First-principles data

rhombohedral Fe3Ag3O4 in R-3m / PBEsol+SOC (remark: not the ground state) / density of states within about 0.2 eV of the Fermi level 0.858 states/eV per atom / largest spin moment on one atom 3.244 μB / largest orbital moment on one atom, in size 0.113 μB
hexagonal SrAlSn in P-6m2 / PET-OMat-S (machine-learned potential) / lowest optical phonon at the zone centre (negative if imaginary) -52.86 cm⁻¹
orthorhombic NbWSbP in Imm2 / DFT (LDA) / volume 17.3 Å³ per atom
In4AlP3As2 in R3m / DFT-PBEsol / bulk modulus 65 GPa
rhombohedral ordered Cd0.25Zn0.75Se in R3m, under 3 GPa / Stillinger-Weber (force field) / volume 22.9 Å³ per atom
rhombohedral NaScAg2Cl6 in R3 / r2SCAN+D3(BJ)-ATM (remark: doubtful: it includes the strain energy of another functional's geometry) / formation energy -1.69 eV per atom
hexagonal CeTeH in P63/mmc / MACE-MPA-0 (machine-learned potential) / shear modulus (Hill average) 45.58 GPa / Young's modulus (Hill average) 107.9 GPa / elastic constant C11 115.2 GPa / elastic constant C12 26.15 GPa / elastic constant C13 32.63 GPa / elastic constant C33 98.36 GPa
BaPdLiGa in R3m / PET-OMat-S (machine-learned potential) / elastic constant C44 5.05 GPa / Poisson's ratio (Hill average) 0.384 / longitudinal speed of sound in a polycrystal 3.044 km/s / transverse speed of sound in a polycrystal 1.322 km/s / elastic Debye temperature 151.3 K
rhombohedral Be2CdZn2S5 in R3m, +1% biaxial strain parallel to (11-20) / DFT-PBEsol (remark: without LO-TO splitting) / highest zone-center phonon 614 cm⁻¹
LaPdZnGa2 in F222 / hybrid DFT (HSE06) / calculated band gap 0.00 eV
rock-salt CaO in Fm-3m, -0.8% uniaxial strain along [110] / DFT-PBEsol / volume 13.6 Å³ per atom; vs measured: unstrained CaO (Fm-3m): volume 13.91 Å³/atom (diffraction)
YCoAl5 in P4/mmm, +2% uniaxial strain along [100] / DFT-PBEsol / density of states within about 0.2 eV of the Fermi level 0.278 states/eV per atom / energy relative to the unstrained cell 3.999 meV/atom / uniaxial stress, positive in tension 3.763 GPa
orthorhombic SnSi2 in Imma, under 0.5 GPa / optB86b-vdW / density of states within about 0.2 eV of the Fermi level 0.112 states/eV per atom
PbAg2Se2 in P-3m1 / revTPSS (remark: doubtful: the gap is so narrow that the bands may be inverted) / hole mass (harmonic mean over directions) 0.346 m_e
monoclinic K2TlGaSe6 in Cm / DFT-PBEsol (remark: without LO-TO splitting) / highest zone-center phonon 196 cm⁻¹
hexagonal CaPd2Ga3 in P6/mmm / PET-OMAD-S (machine-learned potential) (remark: without LO-TO splitting) / highest zone-center phonon 251 cm⁻¹
cubic TaNiGa in F-43m / DFT-PBEsol (remark: doubtful: the gap is so narrow that the bands may be inverted) / hole mass (harmonic mean over directions) 0.184 m_e
tetragonal NaBeSb in P4/nmm / hybrid DFT (HSE06) / calculated smallest direct gap 1.038 eV / hole mass (harmonic mean over directions) 0.238 m_e
monoclinic Na2Li2ZrO4 in C2/m / PET-OMat-S (machine-learned potential) (remark: without LO-TO splitting) / highest zone-center phonon 608 cm⁻¹
orthorhombic ScNi4Pb in Cmmm, constrained to the ScNi4Ga lattice / DFT-PBEsol / lowest optical phonon at the zone centre (negative if imaginary) -79.77 cm⁻¹
orthorhombic Be3CdSe2Te2 in Fmm2 / r2SCAN+D3(BJ)-ATM / volume 22.2 Å³ per atom
tetragonal CsIn4I5 in I4/m / DFT (r2SCAN) (remark: without LO-TO splitting) / highest zone-center phonon 109 cm⁻¹
Ta3As in Pm-3n, on the lattice of V3As / HSEsol (remark: without LO-TO splitting) / highest zone-center phonon 370 cm⁻¹
monoclinic ScPS2Se2 in C2 / r2SCAN+D3(BJ) / lowest optical phonon at the zone centre (negative if imaginary) 67.34 cm⁻¹
tetragonal MgIr2Ga in P4/mmm / hybrid DFT (HSE06) / density of states within about 0.2 eV of the Fermi level 0.206 states/eV per atom / mean Fermi velocity 11.25 10⁵ m/s
tetragonal Ti4MoIr3 in I4/mmm / OFR2 / calculated band gap 0.00 eV
hexagonal Mn2Pb in P63/mmc / MACE-MPA-0 (machine-learned potential) / elastic constant C11 56.98 GPa / elastic constant C12 110.0 GPa / elastic constant C13 30.88 GPa / elastic constant C33 144.1 GPa / elastic constant C44 22.10 GPa / highest zone-centre vibration of the computed cell 176.5 cm⁻¹
rhombohedral KMg2BO3Br2 in R32 / PBEsol+U / electron effective mass 0.44 electron masses
monoclinic CoNiCu4 in P2/m / PBEsol+SOC / magnetic moment 0.30 μB per atom
monoclinic ordered InP0.375As0.5Sb0.125 in Pm / PBEsol0 / calculated smallest direct gap 1.043 eV
tetragonal La2CoCuC in P4/mmm / hybrid DFT (HSE06) / formation energy -0.10 eV per atom
HfCuSi2 in P4/nmm / hybrid DFT (HSE06) / volume 15.2 Å³ per atom